{"formula": "Zn5SSe4", "sg": "R3m", "xc": "AM05", "theoretical bandgap energy [eV]": 1.31, "experiment": "ZnS0.2Se0.8 (P63mc): band gap 2.84 eV (nanostructure, UV-vis absorption edge)"}
{"formula": "trigonal Zn3SSe2", "sg": "P-3m1", "xc": "MACE-MPA-0 (machine-learned potential)", "heat of formation [eV atom⁻¹]": -0.45}
{"formula": "NaLiNb2O6", "sg": "R3", "case": "+2% biaxial strain in the (11-20) plane", "xc": "PBEsol", "volume [Å³ per atom]": 11.7}
{"formula": "hexagonal ordered ScGa0.5Al0.5O3", "sg": "P-6m2", "xc": "mBJ", "theoretical bandgap energy [eV]": 5.25}
{"formula": "orthorhombic Ag5PS4I2", "sg": "Amm2", "xc": "PBEsol", "heat of formation [eV atom⁻¹]": -0.22}
{"formula": "monoclinic SbNiO2F2", "sg": "C2/c", "xc": "PBE+U", "maximum spin magnetic moment on a single atom [Bohr magnetons]": 1.820}
{"formula": "trigonal GaVC2", "sg": "P3m1", "xc": "MACE-MPA-0+D3(BJ) (machine-learned potential)", "volume [Å³ per atom]": 11.7}
{"formula": "TaNbC2", "sg": "Cm", "case": "-4.5% uniaxial strain along [100], other dimensions held", "xc": "PBE", "density of electronic states g(E) within roughly 0.4 eV on either side of the Fermi level [states/eV per atom]": 0.321, "strain energy [meV per atom]": 42.82, "uniaxial stress (tension positive) [GPa]": -27.89}
{"formula": "trigonal TiSnS4", "sg": "P-3m1", "case": "+0.8% biaxial strain in the (0001) plane", "xc": "PBE+D3(BJ)", "wavenumber of the lowest-lying optical phonon at the Brillouin zone centre (negative if imaginary) [1/cm]": 30.19}
{"formula": "cubic BaCl2", "xc": "PBE", "orientationally averaged effective hole mass (harmonic average) [mₑ]": 1.265}
{"formula": "Ca2Zr2Ni3O8", "sg": "I4/mmm", "xc": "PBEsol", "volume [Å³ per atom]": 12.0}
{"formula": "trigonal ordered Sc0.5Ga0.5N", "sg": "P3m1", "xc": "PBE", "theoretical min. direct gap [eV]": 2.279}
{"formula": "D022 NbAl3", "xc": "SevenNet-0 (machine-learned potential)", "remark": "without LO-TO splitting", "ω_max(Γ) [1/cm]": 312}
{"formula": "tetragonal Tl2Pb2FeO6", "sg": "I4/mmm", "xc": "PBE+rVV10L+U", "density of electronic states g(E) within roughly 0.4 eV on either side of the Fermi level [states/eV per atom]": 0.338, "spin polarization P close to the Fermi level [%]": 12.78, "maximum spin magnetic moment on a single atom [Bohr magnetons]": 3.648}
{"formula": "orthorhombic Sc2PbS4", "sg": "Pnma", "case": "+2% uniaxial strain along [001]", "xc": "PBE", "theoretical min. direct gap [eV]": 1.849}
{"formula": "monoclinic In2Ga3AlP6", "sg": "Cm", "xc": "GFN1-xTB (tight binding)", "wavenumber of the lowest-lying optical phonon at the Brillouin zone centre (negative if imaginary) [1/cm]": 49.56}
{"formula": "rhombohedral Hf2Ti2TaN5", "sg": "R3m", "xc": "PBE", "heat of formation [eV atom⁻¹]": -1.56}
{"formula": "monoclinic ordered Sn0.5Si0.5O2", "sg": "P21/c", "case": "+1% uniaxial strain along [100]", "xc": "PBEsol", "largest Si–ligand distance in the first coordination shell [Å]": 1.890, "average strain perpendicular to the loading direction [%]": -0.265}
{"formula": "tetragonal ZrSiO4", "sg": "I41/amd", "case": "+1.5% biaxial strain in the (100) plane", "xc": "r²SCAN", "orientationally averaged effective hole mass (harmonic average) [mₑ]": 2.308, "strain energy [meV per atom]": 7.628, "mean in-plane normal stress in the tension-positive convention [GPa]": 7.597}
{"formula": "hexagonal BaSi2", "sg": "P6/mmm", "xc": "PBEsol", "density of electronic states g(E) within roughly 0.2 eV on either side of the Fermi level [states/eV per atom]": 0.582, "G_VRH [GPa]": 30.89, "VRH-averaged elastic modulus E [GPa]": 78.44, "elastic stiffness constant C11 [GPa]": 88.12, "elastic stiffness constant C12 [GPa]": 52.81, "elastic stiffness constant C13 [GPa]": 32.34}
{"formula": "monoclinic ordered W0.5Mo0.5S1.5Se0.5", "sg": "Cm", "case": "+3% biaxial strain in the (100) plane", "xc": "LDA", "theoretical min. direct gap [eV]": 1.014}
{"formula": "Cu2CdSnO4", "sg": "P312", "xc": "LDA", "density of electronic states g(E) within roughly 0.4 eV on either side of the Fermi level [states/eV per atom]": 0.171}
{"formula": "rhombohedral ordered Mg0.5Zn0.5O", "sg": "R-3m", "xc": "LDA", "mean clamped-ion dielectric constant": 4.163, "n_avg (long-wavelength limit, mean over directions)": 2.040, "signed birefringence (nε − nω)": -0.038}
{"formula": "rhombohedral AgBiO2", "sg": "R-3m", "xc": "PBE+D3(BJ)", "remark": "without LO-TO splitting", "ω_max(Γ) [1/cm]": 539}